* Zn2SnGeN4 (Pc), -0.75% uniaxial strain along [001]: HSE06@PBE calculated band gap 1.9 eV
* TiBiFe2O6 (R3), +3% biaxial strain in the (0001) plane: r²SCAN net moment 0.0 μB/atom
* HfSnS4, 2D sheet: PW91 calculated band gap 0.3 eV
* W5MoN6 (P3m1): PET-OMAD-S (machine-learned potential) elastic constant C44 77.62 GPa
* Mo4S3Se4Te (Cm), -0.8% uniaxial strain along [010]: GFN1-xTB (tight binding) hole mass (harmonic mean over directions) 3.260 m_e
* indium monobromide, 2D sheet: revPBE calculated band gap 2.6 eV
* trigonal Se (P3221): r²SCAN+D3(BJ) lowest optical phonon at the zone centre (negative if imaginary) 109.7 cm⁻¹
* Sn3Si3C4Ge2 (Cm), +3% biaxial strain in the (001) plane, other dimensions held: GGA-PBEsol density of states within about 0.4 eV of the Fermi level 0.130 states/eV per atom, energy relative to the unstrained cell 22.07 meV/atom, mean in-plane stress, positive in tension 6.941 GPa
* InSc3N4 (Pmm2): GGA-PBE hole mass (harmonic mean over directions) 0.415 m_e
* wurtzite InAs (P63mc): r²SCAN+D3(BJ) calculated smallest direct gap 0.220 eV; vs experiment: InAs (wurtzite, P63mc): band gap = 0.48 eV (nanostructure, 10 K, polarized photocurrent spectroscopy)
* In3GaP4 (P-43m), -3% uniaxial strain along [110]: MACE-MPA-0+D3(BJ) (machine-learned potential) volume 24 Å³/atom
* La2MnScO6 (P4/mmm), at 3 GPa: GGA-PBEsol lattice constant a 3.942 Å, lattice constant c 7.717 Å, density 6.561 g/cm³, mean distance to the nearest neighbour 2.079 Å, mean distance from the Mn site to its 6 nearest neighbours 1.927 Å